{"formula": "TiO₂ (anatase)", "case": "ε_biax = -1.2% in the (001) plane", "xc": "PBE", "out-of-plane strain normal to (001) [%]": 1.867}
{"formula": "In3AlP2Sb2", "sg": "R3m", "xc": "PBEsol", "remark": "without LO-TO splitting", "highest-frequency Γ mode without LO–TO splitting [cm^-1]": 326}
{"formula": "AsNbSe₄", "case": "two-dimensional structure", "xc": "HSE06", "remark": "doubtful", "work function Φ [eV]": 5.25}
{"formula": "Sn₃TiS₈", "sg": "R3̄m", "case": "ε_biax = +0.75% in the (0001) plane", "xc": "PBE", "calculated energy band gap [eV]": 0.53}
{"formula": "NbTa₂C₃", "sg": "Pmc2₁", "xc": "MACE-MPA-0 (machine-learned potential)", "compression modulus [GPa]": 275}
{"formula": "NiAs-type SnCu", "sg": "P63/mmc", "case": "+0.75% uniaxial strain along [0001]", "xc": "PBE", "average Poisson strain [%]": -0.171}
{"formula": "Ta₇W", "sg": "P2/m", "xc": "EAM (force field)", "lowest zone-center optical phonon frequency (negative if imaginary) [cm^-1]": 58.95}
{"formula": "TaScBa₂O₆", "sg": "Pmm2", "case": "uniaxially strained by +1.5% along [100]", "xc": "MACE-MPA-0 (machine-learned potential)", "atomic volume [Å³ per atom]": 14.6}
{"formula": "Ni₂ZrSrSb₂", "sg": "R3m", "xc": "BLYP", "formation energy [eV/atom]": -0.61}
{"formula": "InGaAlSb3", "sg": "P3m1", "case": "+3.6% uniaxial strain along [11-20], other dimensions held", "xc": "PBEsol", "avg. NN distance rNN [angstrom]": 2.702, "shortest Sb–neighbor distance in the first coordination shell [angstrom]": 2.662, "distance from antimony to the furthest atom in its first coordination sphere [angstrom]": 2.840}
{"formula": "ordered W₀.₂₅Mo₀.₇₅Co", "sg": "P6̄m2", "xc": "MACE-MPA-0 (machine-learned potential)", "VRH shear modulus G [GPa]": 50.82, "Young's modulus E in the Hill approximation [GPa]": 142.6, "C11 [GPa]": 329.3, "C12 [GPa]": 261.8, "C13 [GPa]": 160.4, "C33 [GPa]": 380.1}
{"formula": "ordered W₀.₇₅Mo₀.₂₅Se₂", "sg": "Imm2", "case": "ε_biax = -0.5% in the (001) plane", "xc": "GFN1-xTB (tight binding)", "remark": "doubtful", "effective mass of electrons [m0]": 0.67}
{"formula": "TiZrPbSrO₆", "sg": "Pmm2", "case": "uniaxially strained by -3% along [001]", "xc": "PBE", "harmonic average of the effective mass of holes over crystal directions [m0]": 0.597, "energy difference ΔE with respect to the unstrained lattice [meV atom⁻¹]": 3.569, "uniaxial stress σ (positive in tension) [GPa]": -2.893}
{"formula": "WMoSe4", "sg": "P-3m1", "xc": "optB86b-vdW", "remark": "doubtful: it includes the strain energy of another functional's geometry", "formation energy [eV/atom]": -0.61}
{"formula": "AlTiO₃", "sg": "R3c", "case": "uniaxial [11̄00] strain of +3%, laterally clamped", "xc": "PBEsol", "mean density of states in a window of roughly ±0.2 eV centred on EF [states/eV per atom]": 0.526, "DOS spin polarization near EF [%]": 99.87, "maximum site-projected spin moment [μ_B]": 0.685, "uniaxial stress σ (positive in tension) [GPa]": 10.40}
{"formula": "AgAsNF", "sg": "R3m", "xc": "LDA", "remark": "doubtful: it includes the strain energy of another functional's geometry", "formation energy [eV/atom]": -0.29}
{"formula": "ZrHfBa₂O₆", "sg": "P4/mmm", "case": "uniaxially strained by +0.75% along [001]", "xc": "PBEsol", "lowest zone-center optical phonon frequency (negative if imaginary) [cm^-1]": 84.09, "one-third of the trace of the high-frequency dielectric tensor": 4.836}
{"formula": "wurtzite MgSe", "xc": "PBEsol", "atomic volume [Å³ per atom]": 26.1}
{"formula": "Al₂ScInN₄", "sg": "P3m1", "case": "6 GPa", "xc": "r2SCAN", "lowest zone-center optical phonon frequency (negative if imaginary) [cm^-1]": 82.41, "one-third of the trace of the high-frequency dielectric tensor": 5.284}
{"formula": "Tl2Ga2SeTe3", "sg": "Fmm2", "xc": "PBE", "remark": "doubtful: the gap is so narrow that the bands may be inverted", "harmonic average of the effective mass of holes over crystal directions [m0]": 0.356}
{"formula": "Ge2Si", "sg": "Fm-3m", "case": "on the lattice of Ni2Si", "xc": "LDA", "lowest zone-center optical phonon frequency (negative if imaginary) [cm^-1]": 301.0}
{"formula": "SrSnS3", "sg": "R3m", "case": "at 3 GPa", "xc": "PBE", "unit-cell edge length a [angstrom]": 4.008, "lattice parameter c [angstrom]": 25.17, "density ρ [g/cm³]": 4.303, "avg. NN distance rNN [angstrom]": 2.733, "shortest Sn–neighbor distance in the first coordination shell [angstrom]": 2.621, "distance from tin to the furthest atom in its first coordination sphere [angstrom]": 2.829}
{"formula": "hexagonal perovskite NiRbCl₃", "case": "uniaxial [0001] strain of +2%, laterally clamped", "xc": "PBE", "net spin moment [μB/atom]": 0.40}
{"formula": "MnSiO3", "sg": "R-3", "xc": "PBEsol", "remark": "doubtful", "effective mass of electrons [m0]": 6.70}
{"formula": "Mo₂Hf₄BN", "sg": "P3̄m1", "xc": "PBE", "unit-cell edge length a [angstrom]": 3.194, "lattice parameter c [angstrom]": 14.53, "density ρ [g/cm³]": 12.03, "avg. NN distance rNN [angstrom]": 2.461, "shortest B–neighbor distance in the first coordination shell [angstrom]": 2.357, "distance from boron to the furthest atom in its first coordination sphere [angstrom]": 2.357}
{"formula": "Ge2SeS", "sg": "Pmc21", "case": "+1.2% biaxial strain in the (001) plane", "xc": "HSE06@PBE", "calculated energy band gap [eV]": 1.68, "experiment": "unstrained Ge2SeS (alloy, Pnma): band gap 1.38 eV (polarised absorption and photoreflectance)"}
{"formula": "PdPt₃Mo₂", "sg": "Pmm2", "case": "ε_biax = -1% in the (001) plane", "xc": "vdW-DF2", "mean density of states in a window of roughly ±0.2 eV centred on EF [states/eV per atom]": 0.742, "energy difference ΔE with respect to the unstrained lattice [meV atom⁻¹]": 3.689, "⟨σ∥⟩ (tension positive) [GPa]": -3.927}
{"formula": "CdO", "sg": "R-3m", "case": "on the lattice of MnO", "xc": "CHGNet 0.3.0 (machine-learned potential)", "remark": "doubtful", "highest zone-center phonon frequency of the computed cell [cm^-1]": 598.9}
{"formula": "SnSi₅C₆", "sg": "Pm", "xc": "MACE-MPA-0 (machine-learned potential)", "atomic volume [Å³ per atom]": 11.4}
{"formula": "AgHf₂", "sg": "I4/mmm", "xc": "PBEsol", "mean density of states in a window of roughly ±0.2 eV centred on EF [states/eV per atom]": 0.418, "mean Fermi velocity ⟨vF⟩ [10⁵ m/s]": 4.696}
{"formula": "AuBr", "case": "two-dimensional structure, +6% in-plane uniaxial strain perpendicular to the shortest lattice vector", "xc": "PBEsol", "conduction band minimum below the vacuum level [eV]": 3.34}
{"formula": "Si₃Ge₂Sn", "sg": "P3m1", "case": "uniaxially strained by -1% along [0001]", "xc": "CHGNet 0.3.0 (machine-learned potential)", "atomic volume [Å³ per atom]": 23.6}